According to GGA-PBEsol, TiVO3 (space group R32) has a largest single-site spin moment (m_max) of 1.391 μB.
According to EV93, a 2D form of manganese(II) bromide (space group P6_3mc) (1 layer) has a largest single-site spin moment (m_max) of 4.466 μB.
According to BEEF-vdW, a (10-10) film of Fe6Co5Ni (about 10 Å thick ({211} on the underlying cubic axes), with Ru for the outermost Fe) has a largest single-site spin moment (m_max) of 2.793 μB.
At the revM06 level, H(i)^{0} in RbBeF3 (space group P2_12_12_1) (40-atom cell) (remark: doubtful: differences from other cells or methods may come from unequal k-meshes, smearings or other settings) shows a largest single-site spin moment (m_max) of 0.380 μB.
At the LDA level, Ca2MnBr6 (space group P-31m) shows a largest single-site spin moment (m_max) of 4.272 μB.
At the GGA-PBEsol level, a (100) slab of Rb2NaMnF6 (about 12 Å thick) shows a largest single-site spin moment (m_max) of 3.328 μB.
According to GGA-PBEsol, MgMnVP2O8F2 (space group P-1) has a largest single-site spin moment (m_max) of 3.836 μB.
According to HSE, AmOBr (space group P4/nmm) has a largest single-site spin moment (m_max) of 5.368 μB.
According to PBEsol+SOC, Y11ErO18 (space group P31m) (remark: doubtful) has a largest single-site spin moment (m_max) of 2.730 μB and a largest absolute orbital contribution to an atom's magnetic moment of 3.307 μB.
At the GGA-PBEsol level, Cr substituting for Ge in Ga2Ge2O7 (space group P21/c) (1 in 8) (remark: doubtful: two programs disagree under PBEsol) shows a largest single-site spin moment (m_max) of 1.487 μB.
At the PBEsol+SOC level, Mo(Se)^{0} (3-fold site) in Chevrel phase CeMo6Se8 (30-atom cell) shows a largest single-site spin moment (m_max) of 0.722 μB and a largest absolute orbital contribution to an atom's magnetic moment of 0.603 μB.
At the N12 level, Sc2CrSbO8 (space group Cmmm) shows a largest single-site spin moment (m_max) of 1.083 μB.
According to TM, Ti2BrI5 (space group Amm2) has a largest single-site spin moment (m_max) of 0.448 μB.
At the PBEsol+D3(BJ) level, CeTeCl(100) surface (space group P4/nmm) (4.4 Å film) shows a largest single-site spin moment (m_max) of 0.951 μB.
At the r2SCAN+rVV10 level, a 2D form of PbMnBr4 (space group P2/m) (1 layer) shows a largest single-site spin moment (m_max) of 4.622 μB.
At the LDA+U level, the (010) surface of PbCuF4 (space group C2/m) (8.6 Å film) shows a largest single-site spin moment (m_max) of 0.738 μB.
At the BEEF-vdW level, wolframite-type iron tungstate(001) surface (9.8 Å film) shows a largest single-site spin moment (m_max) of 3.567 μB.
At the r²SCAN level, Ba3CaFe2O9 (space group P-3m1) shows a largest single-site spin moment (m_max) of 2.389 μB.
According to rSCAN, gamma-nickel orthosilicate has a largest single-site spin moment (m_max) of 1.659 μB. Experiment gives Ni2SiO4 (Pnma) an ordered moment of 2.08 μB (for Ni, the larger of two sites' moments, at 2 K, by neutron diffraction, on a powder).
According to GGA-PBEsol, holmium orthovanadate(100) surface (space group I4_1/amd) (3.6 Å film) has a largest single-site spin moment (m_max) of 3.851 μB.
At the LDA level, a (11-20) slab of potassium hexafluoroiridate(V) (space group R-3m) (7.6 Å film) shows a largest single-site spin moment (m_max) of 1.169 μB.
At the HSE level, AgFeAsO4 (space group I-4) shows a largest single-site spin moment (m_max) of 3.684 μB.
At the r2SCAN+rVV10 level, Cu2MnSiSe4 (space group I-42m) shows a largest single-site spin moment (m_max) of 4.404 μB.
According to HISS, a (100) slab of YMnSiN (about 7 Å thick (on the ordered crystal's own axes), with Ni for the outermost Mn) has a largest single-site spin moment (m_max) of 3.128 μB.
According to HSE, CaNi2O5(100) surface (space group Pmmn) (3.6 Å film) has a largest single-site spin moment (m_max) of 0.809 μB.
At the GGA-PBEsol level, Fr2NaFeCl6(110) surface (space group Fm-3m) (14.6 Å film) shows a largest single-site spin moment (m_max) of 3.888 μB.
According to HISS, a (001) slab of VSiO3 (about 10 Å thick (on the ordered crystal's own axes), with S for the outermost O) has a largest single-site spin moment (m_max) of 2.421 μB.
At the HISS level, a (10-10) slab of AgTl2VCl6 (about 12 Å thick (on the ordered crystal's own axes), with I for the outermost Cl) shows a largest single-site spin moment (m_max) of 1.837 μB.
At the r²SCAN level, Fe(Co) in FrCoF3 (space group P6_3/mmc) (1 in 6) (remark: doubtful: the run may have ended in a false, metastable or unconverged electronic or spin state) shows a largest single-site spin moment (m_max) of 3.892 μB.
According to r²SCAN, V substituting for La in fergusonite LaNbO4 (space group C2/c) (1 in 4) (remark: doubtful: differences from other cells or methods may come from unequal k-meshes, smearings or other settings) has a largest single-site spin moment (m_max) of 1.583 μB.
According to r²SCAN, Cs4RhO4 (space group I4/m) (remark: not the ground state) has a largest single-site spin moment (m_max) of 1.479 μB.
At the HSE level, H(O) (site 1 of 6) in TaNbO5 (space group C2) (1 in 20) (remark: doubtful: the result may have an error that comes from the set-up or the analysis) shows a largest single-site spin moment (m_max) of 0.412 μB.